Computed values

With r²SCAN+D3(BJ), we obtain for neutral V_C (next to 3 Hf and 1 Si) in HfSiC2 in Cmc21, orthorhombic (+1.5% biaxial strain in the (10-10) plane of the ordered structure, 32-atom supercell, referenced to the pure elements) (remark: doubtful: it includes the strain energy of another functional's geometry) an energy of formation of 1.8 eV.

With r2SCAN, we obtain for neutral V_Co in Co2ZrSi2 in Fmmm, orthorhombic (-1% biaxial strain in the (110) plane of the ordered structure, 25-atom supercell) a D(E) averaged from about 0.4 eV below to about 0.4 eV above EF of 0.503 states/eV per atom.

With rev-vdW-DF2, we obtain for CrAsBr in P3m1 a net magnetization of 0.7 μ_B/atom.

With PBEsol, we obtain for ZnAl4HfN6 in Cm, monoclinic an orientationally averaged electronic relative permittivity εr,∞ of 5.391.

Calculations on a (001) slab of face-centered cubic zinc metal (t_film = 9.6 Å) with PBE (remark: doubtful: the k-mesh, or the interpolation on it, may be too coarse) yield a D(E) averaged from about 0.2 eV below to about 0.2 eV above EF of 0.372 states/eV per atom.

With SevenNet-0 (machine-learned potential), we obtain for neutral V_O (next to 2 Zr) in ordered Hf0.5Zr0.5O2 in P-4m2, tetragonal (24-atom supercell, referenced to the pure elements) an energy of formation of 6.2 eV.

With revTPSS, we obtain for O substituting for N (site 3 of 3) in HfZr4N5 in R-3m (20% O) a D(E) averaged from about 0.4 eV below to about 0.4 eV above EF of 0.344 states/eV per atom.

With LDA, we obtain for an isolated sheet of orthorhombic palladium disulfide (1 layer thick) (remark: doubtful: it includes the strain energy of another functional's geometry) a ΔHf of -0.3 eV per atom.

With PBEsol, we obtain for a (110) slab of CsCl-type caesium hydride (t_film = 21.8 Å) an IP of 2.9 eV.

With PBEsol, we obtain for Zn3HgS2Te2 in P3m1, trigonal (remark: doubtful: the cell and its end members may not have kept one structure) an alloy formation enthalpy from the P3m1 parent compounds Zn2STe and Hg2STe of 6.570 meV/atom.

With HSE06@PBE, we obtain for a (100) slab of ordered Ge0.8Si0.2 in C2/m, monoclinic (5.7 Å thick hydrogen-passivated film) a calculated Eg^dir of 2.443 eV. When Ge0.8Si0.2 (hexagonal (lonsdaleite, 2H) random alloy, P63/mmc) is measured, the band gap is 0.57 eV (nanostructure, 4 K, photoluminescence).

With PBEsol, we obtain for neutral V_Cd (site 4 of 4) in ordered CdS0.875Se0.125 in Cmmm, orthorhombic (32-atom supercell) (remark: doubtful: the moment doesn't fit the electron count, so bands are partly filled on this k-mesh) a cell spin magnetic moment of 0.852 μB and a maximum site-projected spin moment of 0.072 μB.